Computed values

L12 PdAu3 in Pm-3m
functional: PET-MAD (a learned potential that was trained on r2SCAN), at its own relaxed structure and not DFT's
cell volume per atom: 17.1 Å^3/atom

RbBO2 in R-3c
functional: r²SCAN
cell volume per atom: 16.2 Å^3/atom
experiment: volume 16.12 Å³/atom (293 K, diffraction)

Ba₂YGaTe₅ in Cmc2₁
functional: HSE06
calculated band-gap energy: 1.17 eV
experiment: band gap 1.08 eV (powder, diffuse reflectance)

iridarsenite (iridium diarsenide) in P2₁/c, r²SCAN-relaxed geometry
functional: PBE0
calculated band-gap energy: 1.94 eV
experiment: optical gap 1.0 eV (300 K, direct, approximate)